| formula | space group | case | functional | remark | result | expt. |
|---|---|---|---|---|---|---|
| ZrSSe | C2/m, #12 | - | PET-MAD-S 1.6+D3(BJ) (machine-learned potential) | - | volume per atom 24 Å3/atom | - |
| Hf2CN | C2/m, #12 | - | DFT-LDA | - | formation energy -1.5 eV/atom | - |
| AlIn3O6 | R3, #146 | V_In[0] defect (site 1 of 3), 40-atom cell, μ_i = μ_i(pure element) | GGA-PBE | - | E_f 7.8 eV | - |
| Ti2PbBaO6 | Pmm2, #25 | N_O defect (site 4 of 4), doped with 8.33% nitrogen | GGA-PBEsol | - | lattice parameter along the a axis 3.881 Å; unit-cell parameter b 7.829 Å; unit cell dimension c 4.274 Å; avg. dopant–NN distance (2 neighbors) 2.012 Å; change in average atomic volume 2.768 % | - |
| tetragonal thallium indium ditelluride | - | - | GGA-PBE | - | bulk elastic modulus 20 GPa | bulk modulus 19.4 GPa (tetragonal TlSe-type (B37), powder, high-pressure synchrotron XRD) |
| Cd4PbSe5 | Imm2, #44 | - | optB88-vdW | doubtful: it includes the strain energy of another functional's geometry | formation energy -0.5 eV/atom | - |
| NaLiAg8Cl10 | P-1 | - | PBE+D4 | - | CBM effective mass 0.30 m0 | - |
| ZrHgS3(11-20) surface | R-3c, #167 | 9.9 Å thick layer | GGA-PBEsol | - | electron affinity χ 5.1 eV | - |